Calculated properties

Calculations on Cs<sub>2</sub>Pb<sub>2</sub>Br<sub>5</sub>I (Cmmm, orthorhombic) (biaxial ε<sub>∥</sub> = +1.6%, (010) plane) with HSE06@PBE yield a calculated minimum direct band gap of 2.106 eV.

Calculations on zirconium orthogermanate (ZrGeO<sub>4</sub>) (P-4m2, tetragonal) with PBEsol0 yield a calculated minimum direct band gap of 3.414 eV.

Calculations on Ga2AlBP4 (R3m) with PBEsol yield a calculated minimum direct band gap of 0.858 eV.

Calculations on Tl<sub>6</sub>AsSbO<sub>6</sub> (Cm, monoclinic) (pressure: 2 GPa) with HSE06@PBE yield a calculated minimum direct band gap of 1.946 eV.

In experiments on unstrained TiO2 (rutile, P42/mnm), the smallest direct gap is 3.2 eV. With GW (G₀W₀@PBE), we obtain for rutile TiO2 (P42/mnm) (+1.5% biaxial strain in the (001) plane) a calculated minimum direct band gap of 3.233 eV.

With r2SCAN+rVV10, we obtain for ordered Mg<sub>0.5</sub>Hg<sub>0.5</sub>I<sub>2</sub> (P-4m2, tetragonal) a calculated minimum direct band gap of 2.147 eV.

Calculations on PbSrSn2O6 (P4/mmm) with HSE06@PBE yield a calculated minimum direct band gap of 3.639 eV.

With SCAN, we obtain for GaAlAsSb (P3m1, trigonal) (biaxial ε<sub>∥</sub> = +1%, (0001) plane) a calculated minimum direct band gap of 0.572 eV.

Experiment gives unstrained CdSnO3 (Pnma) an optical gap of 3.0 eV (at an unstated temperature). Calculations on CdSnO3 (C2/m) (-3% biaxial strain in the (010) plane) with HSE06@PBE yield a calculated minimum direct band gap of 1.935 eV.

Calculations on In<sub>2</sub>Ga<sub>2</sub>AlN<sub>5</sub> (C222<sub>1</sub>, orthorhombic) (under uniaxial strain of +1% in the [010] direction) with HSE06@PBE yield a calculated minimum direct band gap of 1.611 eV.

In the lab, unstrained ZrO2 (monoclinic, P21/c) shows a smallest direct gap of 5.3 eV (electron energy loss spectroscopy). Calculations on rutile-type zirconium oxide (P4<sub>2</sub>/mnm, tetragonal) (biaxial ε<sub>∥</sub> = +1.2%, (001) plane) with GLLB-SC yield a calculated minimum direct band gap of 6.637 eV.

Experiment gives Ga0.75Al0.25N (alloy, P63mc) a band gap of 3.95 eV (film, 106 nm, 300 K, spectroscopic ellipsometry). Calculations on ordered Ga<sub>0.75</sub>Al<sub>0.25</sub>N (P-43m, cubic) (under uniaxial strain of +1% in the [111] direction) with LDA yield a calculated minimum direct band gap of 2.297 eV.

In experiments on unstrained SiO2 (P42/mnm), the optical gap is 8.75 eV (single crystal, 290 K, optical absorption threshold). With GLLB-SC, we obtain for silicon(IV) oxide (SiO<sub>2</sub>) (C2/c, monoclinic) (under uniaxial strain of -3% in the [010] direction) a calculated minimum direct band gap of 9.995 eV.

Calculations on a 2D form of ordered Mo<sub>0.5</sub>W<sub>0.5</sub>S<sub>2</sub> (uniaxially strained in-plane by +3%, normal to a shortest lattice vector) with LAK yield a calculated minimum direct band gap of 1.745 eV.

Calculations on SnSiO4 (Pmn21) (+1.5% biaxial strain in the (100) plane) with GW (G₀W₀@PBE) yield a calculated minimum direct band gap of 3.711 eV.

With HSE06@PBE, we obtain for a sheet of GaSe a calculated minimum direct band gap of 2.660 eV.

Calculations on Al<sub>3</sub>As<sub>2</sub>Sb (Cm, monoclinic) with HSE06@PBE yield a calculated minimum direct band gap of 1.703 eV.

Calculations on CaSnO<sub>2</sub>Se (Amm2, orthorhombic) (pressure: 10 GPa) with GW (G₀W₀@PBE) yield a calculated minimum direct band gap of 1.807 eV.

Measurements on GaAs0.5Sb0.5 (alloy, F-43m) find a band gap of 0.81 eV. With PBE0, we obtain for CuAu-I-type GaAs<sub>0.5</sub>Sb<sub>0.5</sub> a calculated minimum direct band gap of 1.169 eV.

With LDA (VWN), we obtain for ordered Sn<sub>0.125</sub>Si<sub>0.375</sub>Ge<sub>0.5</sub> (P-43m, cubic) (biaxial ε<sub>∥</sub> = +2%, (001) plane) (remark: doubtful: the gap is so narrow that the bands may be crossed or inverted) a calculated minimum direct band gap of 0.019 eV.

With GW (G₀W₀@PBE), we obtain for ordered GaTe<sub>0.25</sub>Se<sub>0.75</sub> (P3m1, trigonal) (biaxial ε<sub>∥</sub> = +0.5%, (0001) plane) a calculated minimum direct band gap of 1.044 eV.

In experiments on BaSrTi2O6 (alloy, Pm-3m), the smallest direct gap is 3.96 eV (film, optical transmittance). With PBE, we obtain for BST 50/50 (BaSrTi<sub>2</sub>O<sub>6</sub>) (I4mm, tetragonal) (biaxial ε<sub>∥</sub> = +2.4%, (001) plane) a calculated minimum direct band gap of 1.720 eV.

With r²SCAN, we obtain for HfZr<sub>2</sub>TiO<sub>8</sub> (P2/m, monoclinic) (biaxial ε<sub>∥</sub> = +1%, (001) plane) a calculated minimum direct band gap of 2.783 eV.

Calculations on ordered Sc<sub>0.25</sub>Al<sub>0.75</sub>N (Pm-3m, cubic) with WC yield a calculated minimum direct band gap of 2.017 eV.

In experiments on unstrained WO3 (P21/c), the smallest direct gap is 3.5 eV (direct optical gap, photoelectrochemical). Calculations on hexagonal WO3 (P6/mmm) (+3% uniaxial strain along [1-100]) with HSE06@PBE yield a calculated minimum direct band gap of 2.770 eV.

With GW (G₀W₀@PBE), we obtain for InAl2P3 (P3m1) (-1.2% biaxial strain in the (0001) plane) a calculated minimum direct band gap of 2.680 eV.

With PBE0, we obtain for 1T-HfS2 (P-3m1) (-1% biaxial strain in the (0001) plane) a calculated minimum direct band gap of 3.414 eV.

With PBEsol, we obtain for a 2D form of molybdenum(IV) sulfide (MoS<sub>2</sub>) (biaxial in-plane strain ε = -1.2%) a calculated minimum direct band gap of 1.966 eV.

With GW (G₀W₀@PBEsol), we obtain for Ba<sub>2</sub>SnTiO<sub>6</sub> (R-3m, rhombohedral) (cell parameters taken from Pb<sub>2</sub>SnTiO<sub>6</sub>) a calculated minimum direct band gap of 4.574 eV.

With mBJ, we obtain for Li<sub>7</sub>VAs<sub>4</sub> (C2/c, monoclinic) (+1.2% [100]/[010] shear strain) a calculated minimum direct band gap of 1.345 eV.

Calculations on Ga<sub>3</sub>PAs<sub>2</sub> (P6<sub>3</sub>mc, hexagonal) (biaxial ε<sub>∥</sub> = +1.6%, (10-10) plane) with PBE yield a calculated minimum direct band gap of 0.197 eV.

Calculations on Bi2ScIn3N6 (C2) (on the lattice of Y2ScIn3N6) with r²SCAN yield a calculated minimum direct band gap of 0.738 eV.